Calculated properties

Crystal	Space group	Case	expt.	Theory	Remark	Result
Sn3SeTe2	P-3m1	(11-20) surface, 6.7 Å film	-	DFT-PBE	-	surface energy 0.4 J/m2
α-GeSe	Pnma	sheet, 3 layers	GeSe (orthorhombic (GeS-type, Pnma)): ionisation energy = 5.47 eV (photoemission)	DFT-PBE	-	ionization potential 4.5 eV
NaCrSe2	R-3m	-	ordered moment = 2.3 μB (for Cr, neutron diffraction)	DFT (LDA)	-	largest spin moment on one atom 2.765 μB
LaYTa2O8	P2	substitutional zirconium impurity at the tantalum site (site 1 of 2), 1 in 4	-	DFT-PBEsol	-	lattice constant a 5.222 Å; lattice constant b 5.535 Å; lattice constant c 5.403 Å; mean distance from the doped site to its 6 nearest neighbours 2.121 Å; change in volume per atom 0.674 %
B20 nickel monosilicide	-	(001) facet, 11.2 Å film	-	optB88-vdW	-	density of states within about 0.2 eV of the Fermi level 0.347 states/eV per atom
Sc3InN4	R-3m	substitutional lead impurity at the indium site, 1 in 4	-	PET-OMAD-S (machine-learned potential)	-	substitution energy 2.3 eV
ZnSiAsBi	R3m	substitutional sulfur impurity at the arsenic site, 1 in 7	-	DFT-PBEsol	-	density of states within about 0.4 eV of the Fermi level 0.133 states/eV per atom
NbNiSi	F-43m	substitutional platinum impurity at the nickel site, 1 in 8	-	rVV10	-	density of states within about 0.4 eV of the Fermi level 0.696 states/eV per atom
Bi3SbTe6	Pm	two-dimensional (2D) nanosheet, 2 layers	-	PBEsol+D3(BJ)	doubtful	ionization potential 5.1 eV
CoAuSe4	P2_1/c	-	-	SevenNet-l3i5 (machine-learned potential)	without LO-TO splitting	highest zone-center phonon 237 cm-1
arsenic selenide (As2Se3)	-	substitutional iodine impurity at the selenium site (site 1 of 3) in a sheet, 16.7% I	-	HSEsol	doubtful	calculated widest gap near the Fermi level 0.216 eV; net spin moment of the cell 1 μB
TaNb3O8	Cmmm	(010) surface, 3.5 Å film	-	DFT-PBE	-	mean distance to the nearest neighbour 1.972 Å; distance between the film's outermost nuclei 2.561 Å; shortest distance between two atoms 1.945 Å
magnesia (MgO)	P4/mmm	-	MgO (rocksalt, Fm-3m): band gap = 7.77 eV (300 K)	LDA (VWN)	-	calculated band gap 1.8 eV
TiO2	Cmmm	Bi substituting for Ti (site 2 of 2), under +3% of biaxial strain in the (110) plane, 1 in 8	-	DFT-PBEsol	doubtful	net spin moment of the cell 0.477 μB; largest spin moment on one atom 0.083 μB
beta-Ge3N4	P63/m	(0001) surface, 4.6 Å film	-	revPBE+D3(BJ)	-	electron affinity 5.3 eV
HfTiNbN3	C2	-	-	DFT-PBEsol	-	volume 10 Å³/atom